- monoclinic ordered Sc0.5In0.5N (space group C2/m): r²SCAN (remark: doubtful: it includes the strain energy of another functional's geometry) formation enthalpy -1.0 eV atom⁻¹
- monoclinic Ge2SbPO (space group Cm), -1.5% (100) biaxial strain: GGA-PBEsol a 6.361 Å, b 10.92 Å, c 12.27 Å, crystallographic density D_x 4.897 g/cm3, mean distance to the closest neighbouring atom 2.092 Å, min. P–1NN distance 2.351 Å
- trigonal InAl5N5P (space group P3m1): GGA-PBEsol DOS within ~0.4 eV of E_F 0.055 states/eV per atom
- tetragonal PtNi3Al4 (space group P4/mmm), +1.6% (001) biaxial strain: GGA-PBE average volume per atom 13 A^3/atom
- rhombohedral Ba4PdO6 (space group R-3c), (10-10)-plane biaxial strain: +2.4%, cell clamped out of plane: GGA-PBE harmonic mean of the directional hole effective masses 1.470 mₑ, ΔE vs. the undeformed cell 9.549 meV atom⁻¹, average in-plane stress (tensile positive) 3.601 GPa
- Sn2WMoSe8 (space group Imm2), +2.4% uniaxial strain along [001]: r²SCAN+rVV10 a 3.506 Å, b 25.57 Å, c 6.272 Å, crystallographic density D_x 6.785 g/cm3, mean distance to the closest neighbouring atom 2.639 Å, min. Mo–1NN distance 2.587 Å
- orthorhombic TmNiGe3 (space group Cmmm): GGA-PBE average volume per atom 18 A^3/atom
- rhombohedral InGaSSe (space group R3m): r²SCAN+D3(BJ) calculated band gap 1.3 eV
- MnNiF4 (space group Cmmm): MACE-MPA-0 (machine-learned potential) frequency of the lowest Γ-point optical mode (negative values denote imaginary frequencies) 83.86 cm-1
- tetragonal B2PN (space group P-4m2), -0.8% (001) biaxial strain: GGA-PBEsol calculated band gap 0.3 eV
- monoclinic Cd2WMoO8 (space group P2): HSE calculated lowest direct bandgap 3.957 eV
- matlockite (PbFCl): r²SCAN average volume per atom 20 A^3/atom [measured: volume = 20.40 Å³/atom (diffraction)]
- phenacite-type Ge3N4, +1.6% uniaxial strain parallel to [0001]: GGA-PBE (remark: without LO-TO splitting) maximum zone-center phonon frequency (no LO-TO splitting) 855 cm-1 [measured: unstrained Ge3N4 (Fd-3m): highest zone-centre phonon = 856 cm⁻¹ (powder, Raman spectroscopy)]
- tetragonal Sr2TiMnO6 (space group P4/mmm), -1.2% uniaxial strain parallel to [110]: GGA-PBEsol (remark: not the ground state) net magnetization 0.3 Bohr magnetons per atom
- trigonal InVCSn (space group P3m1): GGA-PBE crystallographic density D_x 6.107 g/cm3, mean distance to the closest neighbouring atom 2.163 Å, a 3.501 Å, c 7.593 Å, average distance from the In site to its 3 nearest neighbors 2.194 Å
- NdMn2Si2 (space group I4/mmm), +2.25% uniaxial strain along [110]: r²SCAN+rVV10 net magnetization 1.5 Bohr magnetons per atom [measured: unstrained NdMn2Si2 (ThCr2Si2 type, I4/mmm): saturation moment per atom = 1.03 μB (powder, 4.2 K, at 20 kOe, Faraday method)]